Calculated properties

[r2SCAN] monoclinic titanyl sulfate (TiO(SO₄)) [No. 9]: electronic permittivity = 3.62
[PET-MAD, anharmonic (SCPH), at 300 K, on a structure that the potential relaxed and DFT didn't] RbAlSiO4 [F-43m], temperature: 300: volume at 300 K by SCPH in a learned potential = 16.41 Å³ per atom
[r2SCAN] arsenopyrite-type FeAsTe: density = 7.95 g/cm³, energy above competing phases = 112 meV/atom, cohesive energy = 3.27 eV/atom [experimental value: density = 7.98 g/cm³ (arsenopyrite type, 298 K, X-ray density)]
[HSE06] orthorhombic In₂AsSeBr [No. 36]: net moment = 0.0 μB per atom
[HSE06] TiTa2O7 [Cm]: calculated band gap = 4.0 eV
[PBEsol] tetragonal Zr₂Ge₂SbTe [No. 99]: phonon-limited resistivity at 300 K along the best direction = 20.87 μΩ cm, ratio of the highest to the lowest resistivity by direction = 5.90, phonon-limited resistivity at 77 K by Ziman's formula = 4.42 μΩ cm, rise of the phonon-limited resistivity with temperature at 300 K = 0.36 % per K, Drude lifetime of the electrons at 300 K = 14.1 fs, plasma energy in PBEsol = 3.46 eV
[r2SCAN] tetragonal NiCu₂Zn [No. 123]: volume = 12 Å³ per atom [experimental value: volume = 12.01 Å³/atom (diffraction)]
[r2SCAN, at 300 K with vibrations] HoPd2In [Fm-3m]: volume at 300 K with vibrations by r2SCAN = 19.20 Å³ per atom
[PBEsol] orthorhombic Sr₃TcN₃ [No. 63]: net moment = 0.0 μB per atom
[PBEsol] rhombohedral KLiCo₂O₄ [No. 166]: density = 5.07 g/cm³
[anisotropic Eliashberg theory in PBEsol] rock-salt scandium monocarbide [No. 225]: superconducting temperature by anisotropic Eliashberg theory = 8.0 K
[HSE06] orthorhombic Li₄LuTaO₆ [No. 44]: volume = 11 Å³ per atom
[r2SCAN] hexagonal Lu₃Ru₃SiAs₂ [No. 189]: spin polarisation of the current, negative for the minority spin = 0.0 %
[HSE06] orthorhombic bismuth selenoiodide (BiSeI) [No. 62]: calculated least direct gap = 2.22 eV [experimental value: BiSeI (Pnma): smallest direct gap = 1.39 eV (film, room-temperature photoluminescence peak)]
[r2SCAN, from the optical spectrum] orthorhombic Y₄NiCu₃Si₄ [No. 25]: plasma energy of the free electrons = 3.85 eV
[r2SCAN] cubic potassium fluoride (KF) [No. 221]: lowest optical vibration = 164 cm⁻¹, width of negative permittivity between 30 and 330 cm⁻¹ = 159 cm⁻¹
[r2SCAN+rVV10] orthorhombic Ba(SeH)₂ [No. 62]: energy of formation = -1.0 eV per atom
[HSE06] Cu2CdGeO4 [C222]: calculated band gap = 1.7 eV
[r2SCAN] trigonal LiLa₆Al₃Se₁₄ [No. 143]: net moment = 0.0 μB per atom
[r2SCAN] FrUTaO6 [P2/c]: volume = 18 Å³ per atom
[r2SCAN] trigonal NaNbTeS [No. 164]: volume = 21 Å³ per atom
[r2SCAN] orthorhombic Rb₂(N₃)Br [No. 26]: net moment = 0.0 μB per atom
[r2SCAN] WNi3Si4 [R3]: energy of formation = -0.3 eV per atom
[DD-r2SCANH with spin-orbit coupling] cubic CsInF₃ [No. 225]: calculated band gap = 5.5 eV